Calculations on CoW<sub>2</sub>B<sub>2</sub> [Immm, no. 71] with DFT-PBEsol yield a length of lattice vector a of 3.164 angstrom, a lattice constant b of 4.528 angstrom, a cell length c of 7.049 angstrom, a calculated density of 14.74 g/cc and a mean nearest-neighbour (NN) spacing of 2.093 angstrom. Measurements on it find a = 3.177 Å (quoted experimental cell, on the paper's own axes).